Calculated properties

With HSE06 hybrid DFT, we obtain for LuVN2 [P63/mmc] a calculated smallest direct gap of 0.750 eV, a Voigt–Reuss–Hill shear modulus of 176.2 GPa, a Young's modulus (Voigt–Reuss–Hill average) of 428.9 GPa, a C11 of 466.4 GPa, a C12 of 144.8 GPa and a C13 of 113.0 GPa.

Calculations on Sr4GeSeI2 [P2/m] with AM05 (remark: doubtful: the gap is so narrow that the bands may be crossed or inverted) yield a calculated smallest direct gap of 0.143 eV.

In the lab, HgS (P3221) shows a band gap of 2.0 eV. With WC, we obtain for wurtzite HgS [P63mc] a calculated bandgap of 0.0 eV.

Calculations on LaInSiSn [Pmmm] with HSE06 hybrid DFT (remark: doubtful: it includes the strain energy of another functional's geometry) yield an enthalpy of formation of -0.4 eV per atom.

With MACE-MPA-0 (machine-learned potential), we obtain for InBiTe2 [R3m] a bulk elastic modulus of 26 GPa.

Calculations on TiAg2In [Fm-3m] with PET-OMAD-S (machine-learned potential) yield an enthalpy of formation of 0.0 eV per atom.

With HSE06 hybrid DFT, we obtain for YAl3O6 [R3] (+0.75% uniaxial strain parallel to [0001]) a calculated smallest direct gap of 6.982 eV, a ΔE vs. the undeformed cell of 0.486 meV/atom and a uniaxial stress (+ tensile, − compressive) of 2.191 GPa.

Calculations on CuAgB2O4 [C2] with HSE06+D3 yield a highest Γ-point phonon frequency of the simulation cell of 1304 cm⁻¹ and an alloy formation enthalpy from the C2/c parent compounds AgBO2 and CuBO2 of 16.03 meV/atom.

Calculations on CdSn2Se3 [P-3m1] with DFT-LDA yield a DOS near EF (about ±0.2 eV) of 0.031 states/eV per atom.

With GGA-PBEsol, we obtain for BeTe (beryllium telluride) [F-43m] (-1% uniaxial strain parallel to [001]) a V/N of 22 Å³ per atom.

Calculations on Rb2ZnO2 [I4/mmm] with GGA-PBEsol yield a mh* (harmonic average over directions) of 2.072 m0, a Voigt–Reuss–Hill shear modulus of 12.68 GPa, a Young's modulus (Voigt–Reuss–Hill average) of 33.18 GPa, a C11 of 38.25 GPa and a C12 of 17.73 GPa.

Experimentally, Sc3In (P63/mmc) has a volume of 23.13 Å³/atom (diffraction). Calculations on hexagonal Sc3In with r²SCAN+rVV10 yield a V/N of 23 Å³ per atom.